Computed values

compound; space group; case; experimental value; method; remark; result
SrLaIr4Ge4; P4/mmm; neutral antisite iridium on the germanium sublattice (Ir_{Ge}) (site 1 of 2), 30-atom cell, μi = μi(pure element); -; DFT-PBEsol; -; E_form 1.3 eV
Cs5CuSb2; R-3m; -; -; MACE-MPA-0+D3(BJ) (machine-learned potential); -; bulk modulus B 15 GPa
Fe2Co3Pt5(110) surface; P4/mmm; 5.7 Å slab; -; DFT-r2SCAN; -; "DOS within ~0.2 eV of EF 0.744 states/eV per atom; DOS spin polarization near EF -65.13 %; largest single-site spin moment (m_max) 3.465 μ_B"
PbHgSSe; P3m1; substitutional silver impurity at the lead site (Ag_{Pb}), 1 out of 9; -; DFT (LDA); doubtful: it includes the strain energy of another functional's geometry; energy of substitution 1.8 eV
Mg2RhAl3; P63/mmc; neutral antisite magnesium on the rhodium sublattice (Mg_{Rh}), 36-atom cell, μi = μi(pure element); -; DFT (LDA); doubtful: it includes the strain energy of another functional's geometry; E_form 2.6 eV
Mn2Co3Ge; Cmmm; -; -; DFT-PBEsol; -; ΔEf -0.1 eV per atom
AuCu3(110) surface; Pmmm; 6.4 Å slab; -; DFT-r2SCAN; -; electron work function 5.0 eV
ordered Sc0.125In0.125Al0.75N; P3m1; neutral missing nitrogen atom (v_{N}) (site 1 of 8), 64-atom cell, μi = μi(pure element); -; SevenNet-l3i5 (machine-learned potential); -; E_form 5.9 eV
CoNi(001) surface; Pnma; 9.9 Å slab; -; DFT-r2SCAN; -; electron work function 4.5 eV
Be2SnGeP4; I-4; (100) surface, 7.9 Å film; -; DFT-r2SCAN; -; electron work function 5.2 eV
Sr2LaTe3; -; slab cut parallel to the (11-20) plane, t_film ≈ 9 Å, surface ∥ parent {110}_cubic; -; vdW-DF-cx; doubtful; electron work function 2.7 eV
Mg2Pd3Sn2; R3m; -; -; DFT-r2SCAN; -; ΔEf -0.6 eV per atom
Ca2HgBr6; C2/m; two-dimensional (2D) nanosheet, 1L; -; r²SCAN+D3(BJ); -; electron affinity 4.7 eV
MnFe2Ni3(010) surface; Amm2; 3.4 Å slab; -; DFT-PBEsol; -; electron work function 4.5 eV
ordered SrMg2Sn0.5Ge1.5; C222; -; -; HISS; doubtful; DOS within ~0.4 eV of EF 0.137 states/eV per atom
Cd3Hg2S4Te; Imm2; (100) surface, 8.5 Å film; -; DFT-PBEsol; -; electron affinity 4.5 eV
orthorhombic LuFeO3(100) surface; Pnma; 11.0 Å slab; LuFeO3 (Pnma): optical gap = 2.06 eV (taking the gap as direct, at an unstated temperature, from a Tauc plot of absorbance, on a powder); DFT-HSE06; -; theoretical energy gap 2.4 eV
NbAs2(100) surface; C2/m; 8.1 Å slab; bulk NbAs2 (C2/m): band gap = 0 eV (a metal, no gap); DFT-HSE06; -; theoretical energy gap 0.0 eV
Mn4Fe8CoNi; C2; -; -; DFT-PBEsol; doubtful: it relaxed to a cell whose proportions differ from the given one's by over 8%; ΔEf 0.0 eV per atom
RuPdGa2; Fm-3m; -; -; DFT-HSE06; -; DOS within ~0.4 eV of EF 0.326 states/eV per atom
ordered In0.875Ga0.125As0.125Sb0.875; Cm; neutral missing antimony atom (v_{Sb}) (site 6 of 7), 48 atoms per supercell; -; optPBE-vdW; -; theoretical energy gap between occupied and unoccupied states 0.000 eV
Y2CoMnO6; P21/c; -; -; DFT-HSE06; -; theoretical energy gap 2.6 eV
half-Heusler HfPtPb(110) surface; F-43m; 9.1 Å slab; -; TASK; -; electron work function 3.6 eV
Sr2Ca6Ir; Fm-3m; La substituting for Ca, 1 in 24; -; DFT-r2SCAN; -; DOS within ~0.4 eV of EF 0.881 states/eV per atom